Calculated properties

[r2SCAN+rVV10] B2NAs (P-4m2) (remark: doubtful: the gap is so narrow that the bands may be crossed or inverted): computed minimum direct band gap = 0.107 eV
[PBEsol] half-Heusler HfPtGe, ε_[001] = +1.6%, uniaxial (remark: doubtful): computed minimum direct band gap = 1.185 eV
[LDA] trigonal InGaN2 (P3m1), biaxial ε_∥ = -2%, (0001) plane: computed minimum direct band gap = 0.465 eV [expt.: In0.5Ga0.5N (alloy, wurtzite, P63mc): band gap 1.75 eV (film, 295 K, optical absorption)]
[LDA] Ca2NH (R-3m), on the lattice of Sr2NH: computed minimum direct band gap = 2.242 eV
[PBE0@PBE] ZnSe, biaxial ε_∥ = +2.25%, (001) plane: computed minimum direct band gap = 2.918 eV [expt.: unstrained ZnSe (zincblende, F-43m): band gap 2.67 eV]
[PBE0@PBE] GaN: computed minimum direct band gap = 3.863 eV [expt.: band gap 3.4 eV (bulk)]
[PBEsol] chalcopyrite CuGaS2: computed minimum direct band gap = 0.843 eV [expt.: band gap 2.4 eV]
[HSE06@PBE] cubic Li2S, under an applied pressure of 20 GPa: computed minimum direct band gap = 6.328 eV
[PBE+D3(BJ)+SOC] rock-salt BaS: computed minimum direct band gap = 2.202 eV [expt.: smallest direct gap 3.94 eV (NaCl type, single crystal, 2 K, direct gap at X point)]
[HSE06@PBE] tetragonal B2NP (I-42d), biaxial ε_∥ = +0.5%, (110) plane: computed minimum direct band gap = 3.331 eV
[GW (G₀W₀@PBE)] rock-salt MgSe (Fm-3m): computed minimum direct band gap = 3.931 eV [expt.: MgSe (zinc blende, F-43m): band gap 4.05 eV (300 K)]
[LDA] rhombohedral GeC (R-3m), ε_[1-100] = +2%, uniaxial: computed minimum direct band gap = 1.480 eV
[rVV10] cristobalite-type BPO4 (I-4), at 8 GPa: computed minimum direct band gap = 8.004 eV
[PBE0@PBE] tetragonal CSi7 (I-42m): computed minimum direct band gap = 1.569 eV
[HSE06@PBE] CdHgZnTe3 (P3m1): computed minimum direct band gap = 0.950 eV
[GW (G₀W₀@PBE)] vacancy-ordered double perovskite Rb2SnCl6: computed minimum direct band gap = 5.078 eV [expt.: optical gap 4.42 eV (powder, diffuse reflectance)]
[GW (G₀W₀@PBEsol)] GaAs: computed minimum direct band gap = 1.306 eV [expt.: band gap 1.4 eV (zincblende)]
[HSEsol] cubic Mg2SiS4 (Fd-3m): computed minimum direct band gap = 2.193 eV
[PBE0] AlSb, under an applied pressure of 2 GPa: computed minimum direct band gap = 3.393 eV [expt.: AlSb (F-43m) at ambient pressure: smallest direct gap 2.2 eV]
[GW (G₀W₀@PBE)] B1 BaTe, biaxial ε_∥ = -2%, (110) plane: computed minimum direct band gap = 2.724 eV
[PBE0@PBE] tetragonal InGaAl2N4 (P-42m): computed minimum direct band gap = 3.766 eV
[PBEsol+SOC] CdTe, (001) biaxial strain, ε_∥ = +3%, ε_⊥ = 0: computed minimum direct band gap = 0.161 eV [expt.: unstrained CdTe (F-43m): band gap 1.56 eV (bulk)]
[HSE06@PBE] CaMg2N2 (P-3m1): computed minimum direct band gap = 3.270 eV [expt.: band gap 3.2 eV (trigonal P-3m1, powder, 300 K, diffuse reflectance)]
[GW (G₀W₀@PBE)] GaP, biaxial ε_∥ = -1.5%, (001) plane: computed minimum direct band gap = 2.880 eV [expt.: unstrained GaP (F-43m): smallest direct gap 2.74 eV]